Calculated properties

We ran HSE on a neutral Se vacancy in a sheet of Ge2SSe (32-atom cell) and found that its conduction band minimum below the vacuum level is 3.50 eV.
We ran r²SCAN on Sc₄BiSe₃ in #139 and found that its formation energy is -1.52 eV/atom.
When a Bi substitutional on Sn (site 4 of 4) in Au₅Cu₃Sn₈ in #164 (site fraction 1/24) is calculated with HSE, the DOS near EF (about ±0.4 eV) is 0.305 states/eV per atom.
When Fe₃Ge in #221 is calculated with GGA-PBEsol, the DOS near EF (about ±0.4 eV) is 0.931 states/eV per atom, the spin polarization around the Fermi energy is -52.17 % and the largest single-site spin moment (m_max) is 2.120 Bohr magnetons. When it is measured, the ordered moment is 2.2 μB (for Fe, by magnetisation measurements).
We ran DFT-LDA on neutral antisite In on the Mg sublattice (next to 2 In and 10 Mg) in Mg₇In in #12 (cell size N_atoms = 32) and found that its DOS near EF (about ±0.4 eV) is 0.412 states/eV per atom.
When the (11-20) surface of RhPd in P3m1 (6.8 Å film) is calculated with optB88-vdW (remark: doubtful: it includes the strain energy of another functional's geometry), the surface energy is 2.15 J/m^2.
When a Pd substitutional on Co in CoPt₃ in #221 (site fraction 1/8) is calculated with r²SCAN, the DOS near EF (about ±0.4 eV) is 0.842 states/eV per atom, the spin polarization around the Fermi energy is -15.08 % and the largest single-site spin moment (m_max) is 2.310 Bohr magnetons.
We ran HSE12s on a CaMgYZn(110) slab in #99 (12.6 Å thick) and found that its E_vac − EF is 3.16 eV.
We ran HISS on Sr₅Si₄ in #12 and found that its DOS near EF (about ±0.2 eV) is 0.237 states/eV per atom.
We ran WC on Mg3AuZn2 in P4/mmm and found that its DOS near EF (about ±0.2 eV) is 0.285 states/eV per atom.
We ran r²SCAN on a CoAs₂O₆(101̄1) slab in #162 (9.1 Å thick) (remark: not the ground state) and found that its conduction band minimum below the vacuum level is 5.20 eV.
We ran r²SCAN on neutral antisite Pb on the S sublattice in Cs₂Pb₂STe₂ in #12 (cell size N_atoms = 28) and found that its net spin magnetisation per cell is 2 Bohr magnetons and its largest single-site spin moment (m_max) is 0.718 Bohr magnetons.